compound  symmetry  case  functional  remark  result  observed
Hf2Rh3  I4/mmm  -  LDA+SOC  -  density of electronic states g(E) within roughly 0.2 eV on either side of the Fermi level 0.585 states/eV per atom  -
RhTeCl  C2/m  shear strain of +3.6% between the [001] and [010] directions  SevenNet-l3i5+D3(BJ) (machine-learned potential)  -  elastic strain energy 2.699 meV atom⁻¹; shear stress σ_s 1.065 GPa  -
Ti5WCo4  P4/mmm  -  r²SCAN  -  average volume per atom 14 Å3/atom  -
Pt5Cu2Al7  Cmmm  (001)-plane biaxial strain: -2.4%, cell clamped out of plane  r²SCAN  doubtful  elastic strain energy 21.71 meV atom⁻¹  -
CMn2  P-3m1  -  PBEsol+DMFT  -  largest local d moment surviving at long times in the paramagnet 1.934 Bohr magnetons; largest equal-time local magnetic moment of any d shell 2.636 Bohr magnetons  -
TaW2Mo3Co7  R3m  -  GGA-PBEsol  -  E_f -0.1 eV/atom  -
C30H16N9  P-1  -  r2SCAN+D3(BJ)  -  average volume per atom 11 Å3/atom  volume = 11.43 Å³/atom (100 K, diffraction)
Sn2GeSiO8  I-4  -  r²SCAN  doubtful: the result may have an error that comes from the set-up or the analysis  mean first-shell distance ⟨R⟩ for the Sn site 2.148 angstrom  -
NaLi2AcP2  P-3m1  +1.6% uniaxial deformation along [0001]  r²SCAN  -  average volume per atom 20 Å3/atom  -
NpS  Pm-3m  -  r²SCAN  -  calculated band gap E_g 0.0 eV  -
MnFe4Al3  P4/mmm  +2% uniaxial strain along [001]  HSE06  doubtful: the cell isn't fully relaxed  average volume per atom 14 Å3/atom  -
anosovite-type Ta3N5  -  -  GGA-PBEsol  -  average volume per atom 13 Å3/atom  volume = 12.82 Å³/atom (diffraction)
TiNb2Ru4Al  R-3m  +2% biaxial strain in the (0001) plane  GGA-PBEsol  -  density of electronic states g(E) within roughly 0.2 eV on either side of the Fermi level 0.486 states/eV per atom; elastic strain energy 14.29 meV atom⁻¹; mean in-plane normal stress in the tension-positive convention 7.547 GPa  -
Mg2Ni2Al  Immm  -  MACE-MPA-0 (machine-learned potential)  without LO-TO splitting  maximum zone-center phonon frequency (no LO-TO splitting) 355 cm^-1  -
TiV4Mo  Cmmm  -  TM  -  density of electronic states g(E) within roughly 0.2 eV on either side of the Fermi level 1.302 states/eV per atom  -
SnMoSe3Te  Pm  -  HSE06  doubtful: it includes the strain energy of another functional's geometry  E_f -0.2 eV/atom  -